Simulation summary

Calculations on Nb3MoO6 in R3 (-0.5% biaxial strain in the (0001) plane) with DFT (r2SCAN) yield a density of states within about 0.2 eV of the Fermi level of 0.641 states/eV per atom, an energy relative to the unstrained cell of 0.639 meV/atom and a mean in-plane stress, positive in tension of -1.715 GPa. With DFT-PBE, we obtain for tetragonal SrAl2ZrO6 in P4/mmm (pressurized to 4 GPa) a volume of 10.1 Å³ per atom. With DFT-PBEsol, we obtain for rutile titanium dioxide (remark: without LO-TO splitting) a highest zone-center phonon of 794 cm⁻¹. Experiment gives it a highest zone-centre phonon of 826 cm⁻¹ (rutile, B2g, highest Raman-active mode). With DFT-PBEsol, we obtain for vacancy-ordered double perovskite K2PtBr6 in Fm-3m a volume of 29.8 Å³ per atom. Measurements on it find a volume of 30.80 Å³/atom (diffraction). With MACE-MPA-0+D3(BJ) (machine-learned potential), we obtain for rhombohedral rhodium(III) oxide in R-3c a volume of 10.7 Å³ per atom. With LAK, we obtain for rhombohedral CuInCr2Se6 in R3 (remark: doubtful: it includes the strain energy of another functional's geometry) a formation energy of -0.41 eV per atom. Calculations on Fe4RhCo3 in P4/mmm (-1.2% biaxial strain in the (001) plane) with DFT (LDA) yield a density of states within about 0.2 eV of the Fermi level of 1.028 states/eV per atom, a spin polarisation near the Fermi level of -60.96 % and a largest spin moment on one atom of 2.694 μB. Calculations on rhombohedral Cd2SiGeO6 in R-3 with PBE+rVV10L yield a hole mass (harmonic mean over directions) of 1.878 m_e. Calculations on TiWAl in P-6m2 with DFT (r2SCAN) yield a density of states at the Fermi level of 0.398 states/eV per atom and a mean Fermi velocity of 5.317 10⁵ m/s. Calculations on tetragonal Ba2ZrSnO6 in P4/mmm with MACE-MPA-0 (machine-learned potential) yield an elastic constant C44 of 77.30 GPa, a Poisson's ratio (Hill average) of 0.255, a longitudinal speed of sound in a polycrystal of 6.251 km/s, a transverse speed of sound in a polycrystal of 3.583 km/s and an elastic Debye temperature of 480.0 K. Calculations on hexagonal Mg2CeCu9 in P63/mmc (biaxially strained by -1% in the (11-20) plane) with DFT (LDA) yield a strain normal to the (11-20) plane of 0.911 %. With DFT (LDA), we obtain for MgGeO2 in P4mm an electron effective mass of 0.78 electron masses. With DFT-PBEsol, we obtain for CaSrTi2O6 in P4mm a formation energy of -3.25 eV per atom. Calculations on monoclinic Mo4SSeTe6 in Pm with MACE-MPA-0+D3(BJ) (machine-learned potential) yield a lowest optical phonon at the zone centre (negative if imaginary) of 19.35 cm⁻¹. Calculations on a nanosheet of TiZrNTe2 (biaxial strain ε∥ = +1.5%) with DFT-PBE yield a calculated band gap of 0.00 eV. Calculations on tetragonal ordered PbSe0.5Te0.5 in P4/mmm (under uniaxial strain of +1.5% in the [110] direction) with GFN1-xTB (tight binding) (remark: without LO-TO splitting) yield a highest zone-center phonon of 92 cm⁻¹. With DFT (LDA), we obtain for rhombohedral ordered Cd0.8Zn0.2O in R-3m (biaxially strained by +1.6% in the (0001) plane) a volume of 12.2 Å³ per atom. With DFT (r2SCAN), we obtain for rhombohedral SrCaRh3O8 in R3m a calculated band gap of 0.00 eV. Calculations on monoclinic KBi5V4O18 in Cm with DFT (r2SCAN) yield a largest spin moment on one atom of 0.000 μB. Calculations on CaCdNi5Zn5 in P3m1 with MACE-MPA-0 (machine-learned potential) yield a volume of 15.0 Å³ per atom. With DFT-PBE, we obtain for tetragonal ZrVN2 in P4/mmm (under uniaxial strain of +0.75% in the [110] direction) a calculated band gap of 0.00 eV. Calculations on trigonal TaMoN2 in P-3m1 (biaxially strained by +1.6% in the (10-10) plane) with PET-OMAD-S (machine-learned potential) yield a volume of 10.4 Å³ per atom. Calculations on orthorhombic SrCaTa2O6 in Imm2 with DFT (r2SCAN) yield a formation energy of -3.11 eV per atom. With DFT-PBE, we obtain for orthorhombic ordered W0.5Mo0.5N in Imm2 (biaxially strained by +2.4% in the (001) plane) a density of states within about 0.2 eV of the Fermi level of 0.570 states/eV per atom, a mean Fermi velocity of 5.479 10⁵ m/s, an energy relative to the unstrained cell of 25.99 meV/atom and a mean in-plane stress, positive in tension of 16.72 GPa. With DFT-PBEsol, we obtain for monoclinic Sc4InBN6 in Cm a formation energy of -1.22 eV per atom. With HSE06@PBE, we obtain for SiGe in Cm a calculated band gap of 1.02 eV. Experiment gives Si0.5Ge0.5 (alloy, amorphous) an optical gap of 1.43 eV (film, hydrogenated a-Si,Ge:H, about 50 at.% Ge, magnetron sputtered, Tauc plot). Calculations on a nanosheet of Hf2TeSeS2 (biaxial strain ε∥ = +0.5%) with rSCAN yield an ionization energy of 5.93 eV. Calculations on orthorhombic ordered Hf0.5Ti0.5Si2 in F222 with DFT-PBE yield a formation energy of -0.51 eV per atom. With DFT (r2SCAN), we obtain for rhombohedral Ga5PAs2Sb2 in R3m a lattice constant a of 4.115 Å, a lattice constant c of 50.38 Å, a density of 5.211 g/cm³ and a mean distance to the nearest neighbour of 2.477 Å. With revTPSS, we obtain for trigonal Ir2CoAl in P3m1 (remark: doubtful) a magnetic moment of 0.32 μB per atom. With rev-vdW-DF2, we obtain for orthorhombic boron antimonide in Fmm2 a volume of 22.9 Å³ per atom. With DFT-PBE, we obtain for orthorhombic Sc5Fe2In4 in Pbam a lattice constant a of 7.509 Å, a lattice constant b of 17.39 Å and a lattice constant c of 3.412 Å.